With HISS, we obtain for Ag5ScSi in P4/mmm, #123 (same cell size and shape as ScPt5Si) a theoretical energy band gap of 0.0 eV. Calculations on YOsH6 in R-3m with r²SCAN (remark: doubtful: the result may have an error that comes from the set-up or the analysis) yield a largest single-site spin moment (m_max) of 0.430 μ_B. With r²SCAN, we obtain for WLuO4 in P2/c, #13 ((010)-plane biaxial strain: +2.4%, cell clamped out of plane) (remark: without LO-TO splitting) a highest-frequency Γ mode without LO–TO splitting of 797 1/cm. With GGA-PBEsol, we obtain for ZrHfGeN in P-6m2, #187 (same cell size and shape as HfZrSnN) a mean density of states in a window of roughly ±0.2 eV centred on EF of 0.391 states/eV per atom. Calculations on PbZr2HfO8 in I-42m, #121 (at p = 7.5 GPa) with GGA-PBEsol (remark: without LO-TO splitting) yield a highest-frequency Γ mode without LO–TO splitting of 686 1/cm. With HSE, we obtain for Au10VTa in Imm2, #44 (remark: not the ground state) a theoretical energy band gap of 0.0 eV. Calculations on Ru2VTiSi4 in P4/mmm, #123 (same cell size and shape as TiVNi2Si4) with GGA-PBEsol yield a magnetization M of 0.1 μ_B/atom. As measured, BaO2 (I4/mmm) has a volume of 16.33 Å³/atom (diffraction). With PET-OMat-S (machine-learned potential), we obtain for tetragonal barium dioxide a volume per atom of 17 Å³/atom. With GGA-PBEsol, we obtain for GaCoFeHf in F-43m, #216 a wavenumber of the lowest-lying optical phonon at the Brillouin zone centre (negative if imaginary) of 194.6 1/cm. Calculations on In3AgLa2 in Cm, #8 with GGA-PBEsol yield a volume per atom of 26 Å³/atom. With PET-OMAD-S (machine-learned potential), we obtain for BaAgAs in P-6m2, #187 a ΔEf of -0.7 eV/atom. Calculations on AuMg2N in R3m, #160 with rMGGAC yield a theoretical energy band gap of 0.0 eV. With r2SCAN+SOC, we obtain for B2 CoTi in Pm-3m, #221 (sheared by +2.25% between the [001] and [110] axes) a magnetization M of 0.4 μ_B/atom. With HSE, we obtain for Zn2BeHgS2Se2 in P2, #3 (sheared by +1.5% between the [001] and [010] axes) a theoretical energy band gap of 2.1 eV. With r²SCAN, we obtain for Zn2MgO3 in P-4m2, #115 a volume per atom of 12 Å³/atom. Calculations on RbCl2F in P4/mmm, #123 (+1% [100] uniaxial strain) with BEEF-vdW (remark: without LO-TO splitting) yield a highest-frequency Γ mode without LO–TO splitting of 421 1/cm.